Q: What does DFT-PBEsol give for Hg6STe5 (P3m1, #156) (remark: without LO-TO splitting)?
A: The highest Γ-point phonon frequency is 239 cm^-1.

Task: estimate the HSE06+D3(BJ) result for Hf4SnS9Te (P3m1, #156).
Answer: DOS within ~0.4 eV of EF 0.124 states/eV per atom

Q: What does PBEsol+D3 give for C10H5FN2 (P-1, #2) (under an applied pressure of 1.5 GPa)?
A: The calculated lowest direct bandgap is 2.148 eV.

Task: estimate the DFT-r2SCAN result for Mg4CdSe2Te3 (R3m, #160).
Answer: formation energy per atom -1.07 eV per atom

Task: estimate the DFT-r2SCAN result for CsO2I (C2/c, #15).
Answer: softest optical mode frequency at q = 0 (negative if unstable) 43.37 cm^-1, strong-absorption edge at α = 10 × 10⁴ cm⁻¹ 4.322 eV, reflectance R at λ = 589 nm 11.70 %, refractive index at 589 nm 2.040, extinction coefficient k at 589 nm 0.000 and refractive index at 193 nm 1.512

Q: What does BEEF-vdW give for C9H7Bi3 (P-1, #2) (remark: doubtful: it includes the strain energy of another functional's geometry)?
A: The formation energy per atom is 0.40 eV per atom.

Q: What does TM give for KCrOsO6 (P312, #149)?
A: The reflectance R at λ = 589 nm is 22.46 %, the refractive index at 589 nm is 2.687, the extinction coefficient k at 589 nm is 0.518, the refractive index at 193 nm is 1.520 and the extinction coefficient k at 193 nm is 0.643.

Q: What does DFT-PBEsol give for LiPdAu3C6N6 (P312) (remark: doubtful: the average over energy may be far from the value at the Fermi level itself, and can even change the other way)?
A: The DOS within ~0.4 eV of EF is 0.332 states/eV per atom.

Q: What does DFT-r2SCAN give for vanadium ditelluride (Pnnm, #58) (constrained to the MnTe2 lattice)?
A: The magnetization M is 0.00 μB per atom.

Q: What does DFT-r2SCAN give for Hf4TeSe3 (Cc, #9) (Cc configuration, 50% heteroatomic pairs)?
A: The crystallographic density Dx is 11.02 g/cm3, the mean nearest-neighbor separation is 2.718 Å, the unit cell dimension a is 10.21 Å, the cell parameter along the b axis is 10.21 Å, the lattice parameter c is 6.744 Å and the cell angle beta (conventional cell) is 112.3 deg.

Task: estimate the r2SCAN+D3(BJ) result for sulphur dioxide (Aea2, #41) (ε = +1.6% along [100], all other strain components zero).
Answer: strong-absorption edge at α = 10 × 10⁴ cm⁻¹ 3.829 eV, reflectance R at λ = 589 nm 7.734 %, refractive index at 589 nm 1.770, extinction coefficient k at 589 nm 0.000, refractive index at 193 nm 1.197 and extinction coefficient k at 193 nm 0.049
In experiments on SO2 (Aea2), the refractive index is 1.48 (film, at 670 nm, 85 K, two-angle laser interferometry).

Task: estimate the HSE06+D3(BJ) result for HfZr3Se6Te2 (P3m1, #156) (under an applied pressure of 4.5 GPa).
Answer: DOS within ~0.4 eV of EF 0.141 states/eV per atom